DFT results

LuZnAl (Imma) was studied in DFT-r2SCAN, where its Drude ħω_p (rms average over x, y and z) equals 5.206 eV and its (ρλ)_avg over directions equals 12.06 10⁻¹⁶ Ω m². Within DFT-r2SCAN, ZrNbN2 (Pmma) (on the lattice of TaNbN2) is found to have a λ_e-ph of 0.401 and an electron mean free path at 300 K of 6.383 nm. Sr2SeF2 (I4/mmm) (keeping the Ba2SeF2 lattice) was studied in DFT-r2SCAN, where its average nearest-neighbor distance ⟨d_NN⟩ equals 2.764 angstrom and its mean bond length between the Sr site and its 4 nearest neighbours equals 2.561 angstrom. Within MACE-MPA-0 (machine-learned potential), TaMoGe2Si2 (C2/m) is found to have a heat of formation of -0.3 eV per atom. CdTiO3 (R3c) (keeping the MgTiO3 lattice) was studied in DFT-PBEsol, where its calculated E_g^dir equals 2.464 eV. In experiments on unstrained CdTiO3 (Pnma), the band gap is 2.8 eV (powder, diffuse reflectance). perovskite MgGeO3 (Pnma) was studied in SCAN+rVV10, where its heat of formation equals -2.4 eV per atom. In the lab, MgGeO3 (phase not stated) shows a formation enthalpy of -1208.3 kJ/mol, or -2.5046 eV/atom (298 K). ordered Cd0.4Zn0.6S (R3m) was studied in DFT-HSE06, where its calculated E_g^dir equals 2.456 eV. Within DFT-PBEsol, GaB3N4 (Cm) is found to have an empirically predicted hardness H_V of 32.28 GPa, a polycrystalline P-wave velocity of 11.35 km/s, a v_t (polycrystal) of 6.839 km/s and a θ_D from the mean sound velocity of 1167 K. BaO (F-43m) was studied in HSE06+BSE, where its E_b (lowest direct exciton) equals 0.625 eV, its E_X (lowest bright state) equals 4.170 eV and its index of refraction at 589 nm (excitons included) equals 2.079. When BaO (Fm-3m) is measured, the exciton binding energy is 56 meV and the refractive index is 1.98 (at 589 nm, made by fusion). AuCuGa2Se4 (I-4) was studied in DFT-r2SCAN (remark: without LO-TO splitting), where its top zone-centre optical mode equals 249 cm^-1. Within DFT-HSE06, CaAg2Se2 (I4/mmm) is found to have an energy at which optical absorption first reaches 10 per micrometre of 2.313 eV, a reflectance at 589 nm of 28.57 %, a refractive index n (λ = 589 nm) of 3.260, an optical constant k at λ = 589 nm of 0.328, a refractive index n (λ = 193 nm) of 1.835 and an optical constant k at λ = 193 nm of 1.709. Within DFT-HSE06, La3In2Ga (P-3m1) (+0.75% uniaxial strain along [11-20]) is found to have a density of states within about 0.2 eV of the Fermi energy of 0.338 states/eV per atom, an E_strained − E_unstrained of 0.391 meV/atom and an axial stress under uniaxial loading (tensile positive) of 0.514 GPa. Sn5Se7 (C2/m) was studied in HISS, where its mean atomic volume equals 27 Å³ per atom. Within DFT-PBEsol, AgNb2B6 (P6/mmm) is found to have an elastic stiffness c33 of 401.4 GPa, an elastic stiffness c44 of 111.6 GPa, a polycrystalline Poisson's ratio ν (Hill average) of 0.267, a polycrystalline P-wave velocity of 7.975 km/s, a v_t (polycrystal) of 4.499 km/s and a θ_D from the mean sound velocity of 706.0 K. Within DFT-r2SCAN, LaSe2 (Immm) ((010)-plane biaxial strain: +1.5%) is found to have an E_strained − E_unstrained of 3.461 meV/atom and an average in-plane stress (tensile positive) of 1.213 GPa. Within DFT-HSE06, Ag3SbSe3 (R3c) is found to have a mean atomic volume of 26 Å³ per atom. 2H-CuAlO2 (P6_3/mmc) was studied in DFT-HSE06 (remark: without LO-TO splitting), where its top zone-centre optical mode equals 870 cm^-1. When CuAlO2 (rhombohedral delafossite, R-3m) is measured, the highest zone-centre phonon is 767.2 cm⁻¹ (Raman spectroscopy). Within DFT-PBEsol, MnGaSi (P4/nmm) is found to have an ω_max(Γ) of the simulation cell of 461.1 cm^-1. Mg4As2O (I4/mmm) was studied in MS-PBEl (remark: doubtful), where its reciprocal of the direction-averaged inverse hole effective mass equals 0.371 m₀. Ag2CdZrS4 (I-42m) (-1.5% (100) biaxial strain, out-of-plane dimension fixed) was studied in DFT-PBEsol, where its wavenumber of the lowest-lying optical phonon at the Brillouin zone centre (negative if imaginary) equals 19.52 cm^-1. RbCd3ZnPAs2 (Pmm2) was studied in PET-OMAD-S (machine-learned potential), where its mean atomic volume equals 24 Å³ per atom. BeIn2SnAs2P2 (C2) (under an applied pressure of 3 GPa) was studied in DFT-r2SCAN, where its mean atomic volume equals 23 Å³ per atom. L12 HfPt3 (Pm-3m) was studied in DFT-HSE06 (remark: doubtful: it includes the strain energy of another functional's geometry), where its heat of formation equals -1.3 eV per atom. Experimentally, HfPt3 (P63/mmc) has a formation enthalpy of -513 kJ/mol, or -1.33 eV/atom (298 K). Within r2SCAN+D3(BJ), C4F12P2 (P-1) (under an applied pressure of 0.5 GPa) is found to have a lattice parameter along the a axis of 4.968 angstrom, a b-axis lattice constant of 6.605 angstrom, a unit-cell parameter c of 7.893 angstrom, a crystal density of 2.434 g/cc, an average nearest-neighbor distance ⟨d_NN⟩ of 1.401 angstrom and a shortest P–neighbor distance in the first coordination shell of 1.904 angstrom. Measurements on C4F12P2 (P-1) find a = 5.297, b = 6.816, c = 8.028 Å (173 K, X-ray structure determination, on the paper's own axes).